Calculated properties

compound & space group & system & method & remark & result & measured \\
\hline
Ti2HgCaO6 & Pmc21, no. 26 & - & Meep, on r2SCAN with the gap of HSE06 & - & zone efficiency of a planar lens at 633 nm 52 % & - \\
Ta3HfC2 & Pm, no. 6 & - & r2SCAN meta-GGA & - & magnetic moment 0.00 μ_B/atom & - \\
ZnSrSbI & P-3m1, no. 164 & - & HSE06 hybrid DFT & - & computed E_gap 0.55 eV & - \\
SiS2 & P4/nmm, no. 129 & - & r2SCAN meta-GGA & - & magnetic moment 0.00 μ_B/atom & - \\
Sc2Y2Te3Se2S2 & P-1, no. 2 & temperature: 600, bands: hse06, carriers: holes, doping: 19 & r2SCAN's bands fitted to HSE06's (with spin-orbit coupling) & - & Eg of the adopted band structure in HSE06 with spin-orbit interaction 0.66 eV & - \\
ZrSn2O6 & Pbcn & (010) surface & r2SCAN meta-GGA & - & E_surf 1.51 J m⁻² & - \\
RuMg2O4 & Fd-3m, no. 227 & (100) facet & r2SCAN meta-GGA & - & electron work function 5.60 eV & - \\
BiCu3La3Sb3 & R3c, no. 161 & temperature: 900, carriers: holes, doping: 19 & r2SCAN meta-GGA & - & ratio of the maximum p-type power factor along the best axis to the worst-axis power factor at the same carrier concentration (AMSET, 900 K) 1.4; maximum p-type thermoelectric figure of merit at 900 K (assumed κL) 1.42; deformation potential constant for holes 1.4 eV; electronic dielectric constant supplied to AMSET 22.7; static relative permittivity supplied to AMSET 28.5 & - \\
Hf2Co3Ni & R-3m & j: 1.4, double counting: fixed, bands: r2scan, kelvin: 600 & r2SCAN+DMFT at 600 K with J = 1.4 eV and a fixed double counting & - & resistivity change with the assumed scattering rate scaled by 0.1 68 % & - \\
HfTiSi & Fmmm & - & r2SCAN meta-GGA & - & volume 17.0 Å³ per atom & - \\
SeO2 & P21, no. 4 & - & r2SCAN+rVV10 & - & shear modulus 14 GPa; E-modulus 34 GPa & - \\
Sm3Au3Bi4 & I-43d & - & r2SCAN meta-GGA & - & volume 26.5 Å³ per atom & - \\
W3La2O12 & Pbcn, no. 60 & - & r2SCAN0 & without LO-TO splitting & top zone-centre optical mode 1042 cm⁻¹ & W3La2O12 (alpha, modulated scheelite-type, C2/c): highest zone-centre phonon 950 cm⁻¹ (powder, 300 K, Raman scattering) \\
SOF2 & P21, no. 4 & element: S, hole: whole & r2SCAN meta-GGA & - & energy of the first peak relative to the first inflection point 0.6 eV & - \\
V4NbHf & F-43m, no. 216 & - & r2SCAN meta-GGA & the magnetic order is undecided & maximum local moment m_max 0.26 Bohr magnetons; saturation magnetic polarisation Js 0.23 T; magnitude of the spin polarization at the Fermi level 42 %; magnetic energy difference ΔE = E_other − EFM (lowest-energy other order) 0.3 meV per magnetic atom & - \\
BaSrZr2SeS5 & P21/m & - & r2SCANh & - & computed Eg^dir 1.56 eV; computed band gap in the presence of spin-orbit coupling 1.52 eV; mass per unit volume 4.41 g/cm3; formation energy with respect to competing phases 2 meV/atom & - \\